Calculated properties

Ru2Si2Tb in I4/mmm, #139 | r²SCAN | formation enthalpy: -0.98 eV atom⁻¹
Os2Si2U in I4/mmm, #139 | r²SCAN | formation enthalpy: -0.68 eV atom⁻¹
O3Rb2Sn2 in R-3m, #166 | r²SCAN | formation enthalpy: -1.57 eV atom⁻¹
Ba2Cl6Zn in Pc, #7 | r2SCAN+rVV10 | formation enthalpy: -2.48 eV atom⁻¹
ZnCN2 (zinc carbodiimide) in I-42d, #122 | r²SCAN | formation enthalpy: -0.15 eV atom⁻¹
AlSi2Y in P-3m1, #164 | r²SCAN | formation enthalpy: -0.49 eV atom⁻¹
Br2F4Pb3 in I4/mmm, #139 | r²SCAN | formation enthalpy: -2.10 eV atom⁻¹
O8ReSm3 in P21/c, #14 | r²SCAN | formation enthalpy: -3.10 eV atom⁻¹
AgTaS3 in Cmcm | r²SCAN | formation enthalpy: -0.80 eV atom⁻¹
perovskite potassium metatantalate | r²SCAN | formation enthalpy: -2.94 eV atom⁻¹ [observed: formation enthalpy = -1408 kJ/mol (perovskite, powder, calorimetry)]
Bi2PbPt2Sb in Pm, #6 | r2SCAN+rVV10 | formation enthalpy: -0.31 eV atom⁻¹
BaCeN2 in P63/mmc, #194 | r2SCAN+rVV10 | formation enthalpy: -1.34 eV atom⁻¹
O6SbSr2Ta in R3, #146 | r²SCAN | formation enthalpy: -2.74 eV atom⁻¹
AsCo2GeTh in I4mm, #107 | r²SCAN | formation enthalpy: -0.66 eV atom⁻¹
Na3POS3 (sodium trithiophosphate) in R3m, #160 | r²SCAN | formation enthalpy: -1.38 eV atom⁻¹
Cu2O5Sr2 in Pmmm, #47 | r²SCAN | formation enthalpy: -1.74 eV atom⁻¹
O4SSc4Se in Pmmn, #59 | r2SCAN+rVV10 | formation enthalpy: -3.33 eV atom⁻¹
Au4CsY in P6/mmm, #191 | r²SCAN | formation enthalpy: -0.59 eV atom⁻¹
InLiPtSn in F-43m, #216 | r2SCAN+rVV10 | formation enthalpy: -0.47 eV atom⁻¹
Ga2S5Sn in Imm2, #44 | r2SCAN+rVV10 | formation enthalpy: -0.66 eV atom⁻¹
Ag4Au3Pd2 in Cm, #8 | r2SCAN+rVV10 | formation enthalpy: -0.09 eV atom⁻¹
BaRu2GeAs in I4mm | r²SCAN | formation enthalpy: -0.66 eV atom⁻¹
half-Heusler LuPtBi in F-43m | r2SCAN+rVV10 | formation enthalpy: -1.09 eV atom⁻¹
CaGaSiH in P3m1 | r2SCAN+rVV10 | formation enthalpy: -0.48 eV atom⁻¹
orthorhombic-II hafnium(IV) oxide | r²SCAN | formation enthalpy: -3.69 eV atom⁻¹ [observed: HfO2 (phase not stated): formation enthalpy = -1094 kJ/mol]
F5N2SmTh2 in P3m1, #156 | r²SCAN | formation enthalpy: -3.61 eV atom⁻¹
NiGe (nickel monogermanide) in P6/mmm, #191, non-spin-polarized | r²SCAN | formation enthalpy: -0.21 eV atom⁻¹
BiPd2Y5 in I4/mcm, #140 | r²SCAN | formation enthalpy: -0.76 eV atom⁻¹
GaGe2LaNi in Imm2, #44 | r²SCAN | formation enthalpy: -0.68 eV atom⁻¹
Au2Ge2Rb in Cmcm, #63 | PBE | formation enthalpy: -0.18 eV atom⁻¹
Sc2Hf9N12 in R-3m | r²SCAN | formation enthalpy: -1.88 eV atom⁻¹
BaThB2C2 in C2/m | r²SCAN | formation enthalpy: -0.30 eV atom⁻¹